Computed values

1. Ir2B (space group Pnnm, #58): r2SCAN calculated E_gap 0.0 eV
2. Li3TaSb8O16 (space group C222, #21): r2SCAN+rVV10 calculated E_gap 2.5 eV
3. stannite CuZn2GaSe4: DD-RSH-CAM with spin-orbit coupling calculated E_gap 2.4 eV
4. RaRuO4 (space group Pnma, #62): r2SCAN calculated E_gap 1.1 eV
5. tungsten trioxide (WO3) (space group R3c, #161): DD-r2SCANH with spin-orbit coupling calculated E_gap 3.9 eV [experiment: WO3 (γ, monoclinic I): band gap 2.6 eV (298 K)]
6. La2MgHfO6 (space group P21/c, #14): HSE06 calculated E_gap 6.2 eV
7. Tl2GeS4 (space group P21/c): DD-r2SCANH with spin-orbit coupling calculated E_gap 2.7 eV
8. 4H-gallium nitride: DD-r2SCANH with spin-orbit coupling calculated E_gap 3.5 eV [experiment: GaN (hexagonal, P63mc): band gap 3.45 eV]
9. ordered MgHfTe2I0.5Br1.5 (space group P-3m1, #164): r2SCAN+rVV10 (remark: without spin-orbit coupling) calculated E_gap 0.0 eV
10. K2Hg (space group Cmcm): r2SCAN calculated E_gap 0.0 eV
11. Ir3Si2 (space group R-3c, #167): r2SCAN calculated E_gap 0.0 eV
12. Ba2InTaS6 (space group P21/c): HSE06 calculated E_gap 1.6 eV
13. Sr2Al2TiGeO6(BO3)2 (space group P-3, #147): HSE06 calculated E_gap 4.3 eV
14. Zr4Nb4Ni (space group Cmcm, #63): r2SCAN calculated E_gap 0.0 eV
15. Be2GeTe3 (space group R3m, #160): HSE06 calculated E_gap 1.1 eV
16. Mg3VSe4 (space group Pm-3m, #221): HSE06 calculated E_gap 2.5 eV
17. AgAlSi2As2P2 (space group P-4, #81): r2SCAN calculated E_gap 1.3 eV
18. GdBO3 (space group C2/c): r2SCAN calculated E_gap 4.9 eV
19. La4Ag3AuTe8 (space group P1, #1): HSE06 calculated E_gap 1.2 eV
20. Li2CaSi4S4 (space group P-3m1): r2SCAN+rVV10 calculated E_gap 1.1 eV
21. TlPb2InSe4 (space group Cmmm): HSE06 calculated E_gap 0.6 eV
22. Sn3W2O9 (space group P21/c, #14): DD-r2SCANH with spin-orbit coupling calculated E_gap 4.2 eV
23. HgGe5Si2SbAs (space group P3m1): HSE06 calculated E_gap 0.4 eV
24. wadsleyite (Mg2SiO4) (space group Imma): HSE06 calculated E_gap 6.6 eV [experiment: Mg2SiO4 (forsterite, Pnma): band gap 8.7 eV (300 K, normal-incidence specular reflectance)]
25. ordered Cs2SnBr1.5Cl4.5 (space group P4mm, #99): G0W0 with spin-orbit coupling calculated E_gap 4.8 eV
26. Ge5As4P25 (space group P-1, #2): HSE06 calculated E_gap 0.8 eV
27. rhombohedral perovskite mercury titanate (space group R-3c, #167): HSE06 calculated E_gap 2.8 eV
28. CuCd2InSe4 (space group I-42m, #121): HSE06 calculated E_gap 1.0 eV [experiment: CuCd2InSe4 (alloy, F-43m): band gap 1.05 eV]
29. YTaRu4SnGe (space group P4/mmm): r2SCAN calculated E_gap 0.0 eV
30. KGaAl2SnP4 (space group P63mc): HSE06 calculated E_gap 1.3 eV
31. silver niobate (AgNbO3) (space group C2/m, #12): an optimally tuned hybrid with spin-orbit coupling calculated E_gap 4.2 eV [experiment: AgNbO3 (phase not stated): band gap 2.9 eV]
32. LiSc2CoC4 (space group Immm, #71): PBEsol calculated E_gap 0.0 eV